Simulation summary

K2NiF4-type Sr2TiO4, +2% biaxial strain in the (110) plane, other dimensions held by PBE → lowest optical phonon at the zone centre (negative if imaginary) -60.94 cm⁻¹, mean electronic relative permittivity 4.997, long-wavelength refractive index (mean over directions) 2.236; vs observed: unstrained Sr2TiO4 (I4/mmm): electronic permittivity = 4.5 (powder, infrared reflectivity fit)